Computed values

As measured, C5H5N3O (P-1) at ambient pressure has a volume of 9.62 Å³/atom (122 K, diffraction). With HSE06+D3(BJ), we obtain for C5H5N3O in P-1 (P = 8 GPa) a cell volume per atom of 7.3 Å3/atom. With rMS-RPBEl, we obtain for AlAs3GaIn4N3 in Cm (P = 5 GPa) an average DOS within approximately ±0.4 eV of the Fermi level of 0.151 states/eV per atom. With r2SCAN-L, we obtain for CoInO6Sr in P-31c a net magnetic moment μ of 0.44 Bohr magnetons per atom. Calculations on Cr9W4 in R-3m ((0001)-plane biaxial strain: -1.6%) with DFT-r2SCAN yield a cell length a of 4.645 Å, a lattice parameter c of 26.33 Å, a density ρ of 12.18 g/cc, a mean nearest-neighbor separation of 2.430 Å, a minimum first-shell coordination distance d_min of W of 2.682 Å and a maximum first-shell bond length around tungsten of 2.916 Å. With OFR2, we obtain for Cd2RuZr6 in P-62m a ΔHf of -0.17 eV atom⁻¹. With SevenNet-0 (machine-learned potential), we obtain for Au2Ga7Sc in I4/mmm a lowest q = 0 optical phonon frequency ν_opt (minus sign if imaginary) of 36.83 cm^-1. Calculations on CO2 in Cmce (P = 2 GPa) with DFT-HSE06 yield a calculated electronic band gap of 8.60 eV. Calculations on CI4 in I-42m with r2SCAN+D3(BJ) yield a CBM effective mass of 0.74 mₑ.